Simulation summary

B1 SrTe, geometry from r2SCAN plus rVV10 nonlocal correlation by G₀W₀@r2SCAN, plus r2SCAN's shift by spin-orbit coupling -> theoretical lowest direct bandgap 3.87 eV; vs measured: smallest direct gap 3.6 eV (optical spectroscopy)